How well do first-principles methods describe tellurantimony (Sb2Te3)?

Transverse speed of sound
- calculated, SCAN: 1.37 km/s
- calculated, vdW-DF-cx: 1.93 km/s
- calculated, r²SCAN+D3: 1.78 km/s
- calculated, optB86b-vdW: 1.86 km/s
- calculated, PBE: 1.42 km/s
- calculated, MS2: 1.31 km/s
- calculated, r²SCAN+rVV10: 1.79 km/s
- calculated, LDA: 2.02 km/s
- calculated, optB88-vdW: 1.71 km/s
- calculated, r2SCAN: 1.42 km/s
- calculated, PBEsol: 1.92 km/s
- calculated, vdW-DF3-opt2: 1.89 km/s
- calculated, rVV10: 1.83 km/s
- calculated, revPBE+D3: 2.08 km/s
- lab: 1.75 km/s (polycrystal, 300 K, resonant ultrasound)

Lattice thermal conductivity at 300 K
- calculated, Boltzmann equation in the hybrid HSE06+D3, by the Boltzmann equation in HSE06: 2.05 W/(m K)
- calculated, r²SCAN+rVV10: 1.6 W/(m K)
- calculated, Boltzmann equation in r²SCAN+rVV10: 1.61 W/(m K)
- calculated, Boltzmann equation in r²SCAN+D4: 1.49 W/(m K)
- lab: 2.4 W/(m K) (thermal conductivity, tetradymite, 298 K)

Longitudinal speed of sound
- calculated, MS2: 1.97 km/s
- calculated, PBEsol: 3.26 km/s
- calculated, vdW-DF3-opt2: 3.23 km/s
- calculated, LDA: 3.45 km/s
- calculated, r²SCAN+rVV10: 3.02 km/s
- calculated, rVV10: 3.19 km/s
- calculated, vdW-DF-cx: 3.3 km/s
- calculated, optB86b-vdW: 3.18 km/s
- calculated, r2SCAN: 2.38 km/s
- calculated, PBE: 2.32 km/s
- calculated, OFR2: 2.56 km/s
- calculated, r²SCAN+D4: 2.91 km/s
- calculated, SCAN: 2.27 km/s
- calculated, vdW-DF2: 2.63 km/s
- lab: 2900 m/s, or 2.9 km/s (bulk reference value)
- lab: 2.95 km/s (polycrystal, 300 K, resonant ultrasound)

Mean speed of sound
- calculated, r²SCAN+rVV10: 1.98 km/s
- lab: 1.85 km/s (powder, 20 K, Debye average from the Debye level in nuclear inelastic scattering)

Young's modulus
- calculated, r²SCAN0: 32.3 GPa
- calculated, PBEsol: 60.3 GPa
- calculated, r²SCAN+U+rVV10: 50 GPa
- calculated, LDA: 68.6 GPa
- calculated, rVV10: 50.9 GPa
- calculated, PBE: 29.3 GPa
- calculated, vdW-DF-cx: 60.2 GPa
- calculated, r²SCAN+D4: 46 GPa
- calculated, vdW-DF2: 31.2 GPa
- calculated, r2SCAN: 36 GPa
- calculated, OFR2: 36.3 GPa
- calculated, HSE06+D3: 72.5 GPa
- calculated, PBE0: 25.5 GPa
- calculated, MS2: 23.9 GPa
- lab: 45 GPa (polycrystal, 300 K, resonant ultrasound)

Density
- calculated, r2SCAN: 6.08 g/cm³
- calculated, HSE06+D3: 6.478 g/cm³
- calculated, r²SCAN+D3: 6.35 g/cm³
- calculated, r²SCAN+rVV10: 6.33 g/cm³
- calculated, PBE: 6.04 g/cm³
- calculated, rev-vdW-DF2: 6.35 g/cm³
- calculated, optB86b-vdW: 6.38 g/cm³
- calculated, vdW-DF-cx: 6.53 g/cm³
- calculated, r²SCAN+D3(BJ): 6.355 g/cm³
- calculated, r²SCAN+U+rVV10: 6.33 g/cm³
- calculated, vdW-DF3-opt2: 6.39 g/cm³
- calculated, r²SCAN+D4: 6.28 g/cm³
- calculated, optB88-vdW: 6.11 g/cm³
- lab: 6.44 g/cm³ (298 K)
- lab: 6.29 g/cm³ (solid at its melting point)
- lab: 6.5 g/cm³ (rhombohedral)
- lab: 6.52 g/cm³ (rhombohedral, 298 K)